Q: What does r2SCAN give for the (010) surface of hafnium cobalt palladium germanide (Hf3CoPd2Ge3) in Amm2 (t_film = 5.9 Å)?
A: The work function is 3.6 eV.

Q: What does RPBE give for the (110) surface of B2 cobalt aluminide (t_film = 22.2 Å)?
A: The work function is 4.8 eV.

Q: What does PBEsol give for the (010) surface of Ca2PtZn in Amm2 (4.2 Å film)?
A: The work function is 2.7 eV.

Q: What does LDA give for a substitutional vanadium impurity at the Mo site in a sheet of WMoS2Te2 (+2.4% in-plane biaxial strain, 25% V doping)?
A: The work function is 5.3 eV.

Q: What does PBEsol give for the (001) surface of nickel antimonide (Ni3Sb4) in C2/m (t_film = 5.2 Å)?
A: The work function is 4.4 eV.

Q: What does PBE give for the (110) surface of fluorite-type platinum dialuminide in Fm-3m (t_film = 12.6 Å)?
A: The work function is 4.5 eV.

Q: What does r²SCAN+D3(BJ) give for a (001)-oriented slab of intermetallic AgCuSn (about 13 Å thick, with indium in place of the outermost tin)?
A: The work function is 4.1 eV.

Task: estimate the WC result for a (001)-oriented slab of Hg (mercury) (about 8 Å thick, with lithium in place of the outermost mercury).
Answer: work function 3.1 eV

In experiments on FeTe (P4/nmm), the work function is 4.43 eV (film, 10 layers, (001) face, UPS).
Q: What does PBE give for the (10-10) surface of hexagonal iron telluride in P6_3/mmc (t_film = 14.3 Å)?
A: The work function is 4.6 eV.

Task: estimate the PBE result for the (010) surface of intermetallic Ag2CuSn in P2_1/m (t_film = 9.3 Å).
Answer: work function 4.5 eV

Q: What does PBE give for the (110) surface of lithium calcium silicide (Li2CaSi) in P4/mmm (t_film = 5.0 Å)?
A: The work function is 3.1 eV.

Task: estimate the LDA result for the (010) surface of intermetallic NbSn2 in Fddd (t_film = 9.9 Å).
Answer: work function 4.0 eV

Q: What does PBE give for the (10-10) surface of intermetallic RhCo in P6_3/mmc (t_film = 6.9 Å)?
A: The work function is 4.9 eV.

Q: What does LDA give for the (110) surface of intermetallic CuIn4 in Ccce (t_film = 8.2 Å)?
A: The work function is 4.2 eV.

As measured, the (111) surface of Cu (Fm-3m) has a work function of 4.94 eV (fcc, single crystal, (111) face, photoemission).
Q: What does PBEsol give for the (111) surface of Cu (copper) in Fm-3m (t_film = 10.3 Å)?
A: The work function is 4.9 eV.

Q: What does PBEsol give for Zr_Bi (site 1 of 2) in a sheet of Bi2InSbTe6 (1-in-4 replacement) (remark: doubtful)?
A: The work function is 4.6 eV.

Q: What does PBEsol+D3 give for a (010)-oriented slab of intermetallic MgIn2 (approximately 9 Å in thickness, {001}-oriented with respect to the parent tetragonal axes)?
A: The work function is 4.0 eV.

Q: What does r²SCAN+rVV10 give for a freestanding sheet of GeBiSbSe4 in R3m (number of layers: 2) (remark: doubtful)?
A: The work function is 5.9 eV.

Q: What does LDA give for the (100) surface of Cu3Sn in Pmmn (4.3 Å film)?
A: The work function is 4.7 eV.

Q: What does rev-vdW-DF2 give for a freestanding sheet of 4Hb-tantalum diselenide in P6_3/mmc (number of layers: 2) (remark: doubtful)?
A: The work function is 5.6 eV.

When the (110) surface of K (Im-3m) is measured, the work function is 2.39 eV (single crystal, (110) face).
Task: estimate the PBE result for the (110) surface of body-centered cubic potassium (t_film = 7.4 Å) (remark: doubtful: the k-mesh, or the interpolation on it, may be too coarse).
Answer: work function 2.4 eV

In experiments on the (0001) surface of Co (P63/mmc), the work function is 5.2 eV (single crystal, (0001) face, angle-resolved photoemission).
Q: What does PBE give for the (0001) surface of hcp cobalt in P6_3/mmc (t_film = 18.1 Å)?
A: The work function is 5.0 eV.

Q: What does PBE give for the (001) surface of pyrite-type copper diselenide (t_film = 6.0 Å)?
A: The work function is 5.3 eV.

Q: What does HSE06+D3(BJ) give for a sheet of Sn3H (with Cl for the outermost H)?
A: The work function is 6.4 eV.

Task: estimate the PBE result for the (010) surface of ordered W0.5Mo0.5Si2 in Cmmm (t_film = 11.8 Å).
Answer: work function 4.5 eV

Q: What does SCAN give for a (111)-oriented slab of intermetallic ZrIr3 (about 9 Å thick, with cadmium in place of the outermost iridium)?
A: The work function is 4.3 eV.

Q: What does PBE+rVV10L give for a (100)-oriented slab of intermetallic PdNi5 (slab thickness ca. 8 Å, Miller indices {110} in the underlying cubic lattice, Pt substitution at the outermost Ni positions)?
A: The work function is 5.5 eV.

Task: estimate the PBEsol result for the (110) surface of B2 AuZn in Pm-3m (t_film = 13.5 Å).
Answer: work function 5.0 eV

Q: What does PBEsol give for a (110)-oriented slab of intermetallic CoPt (about 11 Å thick, with aluminum in place of the outermost platinum)?
A: The work function is 4.6 eV.

Task: estimate the PBE result for the (010) surface of tantalum tungsten titanium carbide (Ta4WTiC6) in C2/m (t_film = 14.1 Å).
Answer: work function 4.0 eV

Q: What does PBE give for a (001)-oriented slab of intermetallic PtCu4 (slab thickness ca. 13 Å, Miller indices {110} in the underlying cubic lattice, Ag substitution at the outermost Cu positions)?
A: The work function is 4.3 eV.

Q: What does PBE give for the (11-20) surface of hafnium tungsten nitride (HfWN2) in P-6m2 (t_film = 3.7 Å)?
A: The work function is 3.1 eV.